Q: What does HSE06+D3(BJ) give for SAsF$_3$ (space group No. 62)?
A: The calculated band gap is 3.62 eV.

Q: What does WC give for Zr$_3$NbAl$_2$C$_2$ (space group No. 156) (in the Zr$_3$NbIn$_2$C$_2$ lattice)?
A: The calculated band gap is 0.00 eV.

Task: estimate the AM05 result for SiGe$_7$ (space group No. 115).
Answer: calculated band gap 0.17 eV

Q: What does SOGGA give for In$_4$C$_3$ (space group No. 166)?
A: The calculated band gap is 0.00 eV.

Q: What does DD-r2SCANH give for C$_5$H$_4$N$_2$O$_2$ (space group No. 11) (under 2 GPa)?
A: The calculated band gap is 5.90 eV.

Task: estimate the HSE06 result for La$_4$PSbAs$_2$ (space group No. 65).
Answer: calculated band gap 0.00 eV

Q: What does HLE17 give for Ba2NbIrO6 (space group No. 225)?
A: The calculated band gap is 1.52 eV.

Task: estimate the LDA result for WMo$_2$Ni$_2$ (space group No. 107).
Answer: calculated band gap 0.00 eV

Q: What does HSE06 give for InS (space group No. 58) (uniaxial [100] strain of +1.5%)?
A: The calculated band gap is 2.63 eV.
Measurements on unstrained InS (orthorhombic, Pnnm) find a band gap of 2.07 eV (4.2 K).

Task: estimate the DD-r2SCANH result for KTP-type RbTiPO$_5$ (under 2.5 GPa).
Answer: calculated band gap 6.04 eV
Experimentally, RbTiPO5 (Pna21) at ambient pressure has an optical gap of 3.35 eV (along b, polarized transmission).

Q: What does HSE06 give for 6H-ZnS (+2% biaxial strain parallel to (10-10))?
A: The calculated band gap is 3.09 eV.
In experiments on unstrained ZnS (6H, P63mc), the band gap is 3.84 eV.

Task: estimate the HSE06+D3(BJ) result for C$_9$H$_5$F$_3$MoO$_3$ (space group No. 1).
Answer: calculated band gap 4.20 eV

Q: What does evGW0@r2SCAN give for ZnH12TeO9 (space group R3)?
A: The calculated band gap is 6.90 eV.

Task: estimate the BEEF-vdW result for SnZn$_4$O$_5$ (space group No. 71).
Answer: calculated band gap 0.00 eV

Task: estimate the MS0 result for Ti2ZnN (space group P63/mmc).
Answer: calculated band gap 0.00 eV

Q: What does LDA give for PbFe4As10O22 (space group P-1) (-0.5% biaxial strain in the (001) plane) (remark: not the ground state)?
A: The calculated band gap is 0.24 eV.